First-principles data

trigonal ordered Ga0.5Al0.5N (P3m1, No. 156), +2% uniaxial strain parallel to [11-20] / DFT (LDA) / energy difference ΔE with respect to the unstrained lattice 3.848 meV atom⁻¹ / uniaxial stress (tension positive) 5.902 GPa
β-GaN / PBE0 / calculated Eg 3.6 eV [experiment: band gap 3.23 eV (cubic, 300 K)]
cubic PbTiO3 (Pm-3m) / DFT-PBE / hole eff. mass (directional harmonic avg.) 0.436 m_e
YbMg2Bi2 (P-3m1), -1.2% biaxial strain in the (0001) plane / DFT-HSE06 (remark: 4f levels left out) / calculated Eg 1.1 eV [experiment: unstrained YbMg2Bi2 (P-3m1): band gap 0.2 eV (powder, thermal gap from Arrhenius fit of intrinsic resistivity)]